crystal  symmetry  method  vibrational free energy at 300 K by SCPH in a potential corrected to r2SCAN [meV per atom]  volume at 300 K by SCPH in a potential corrected to r2SCAN [Å³ per atom]  anharmonicity σ at 300 K by SCPH in a potential corrected to r2SCAN  observed
O6Sc2Sr3  I4/mmm  self-consistent phonons (a learned potential corrected by r2SCAN, on DFT's structure as the potential relaxed it when warm)  16.0  15.21  0.233  -
CaF6Ni  R-3  self-consistent phonons (a learned potential corrected by r2SCAN, on DFT's structure as the potential relaxed it when warm)  25.0  13.06  0.246  -
β-AgGaO2  -  self-consistent phonons (a learned potential corrected by r2SCAN, on DFT's structure as the potential relaxed it when warm)  10.6  13.75  0.25  volume = 13.59 Å³/atom (293 K, diffraction)